First-principles data

| compound | space group | method | remark | result | experiment |
|---|---|---|---|---|---|
| ScHfIrPd | F-43m | PBEsol | without LO-TO splitting | maximum zone-center phonon frequency (no LO-TO splitting) 236 1/cm | - |
| Si2Se3S | C2 | r2SCAN | - | calculated E_gap 2.89 eV | - |
| Ga2S3 | R-3c | r2SCAN | - | mean atomic volume 18.2 Å3/atom | Ga2S3 (Cc): volume 21.34 Å³/atom (294 K, diffraction) |
| Mg2HfZr7Zn2 | I4mm | vdW-DF2 | - | calculated E_gap 0.00 eV | - |
| Cu2Al2S2TeSe | P1 | HISS | doubtful: it includes the strain energy of another functional's geometry | mixing enthalpy with respect to Cc CuAlSTe and Cc CuAlSSe 8.929 meV per atom | - |
| AlAs | - | LDA | - | calculated Eg (direct) 1.963 eV | smallest direct gap 3.0 eV (298 K) |
| Ca2SnGeSe4 | P2/m | MS1 | - | E_f -1.12 eV/atom | - |
| MgNb2O6 | Amm2 | PBEsol | - | incompressibility 58 GPa | - |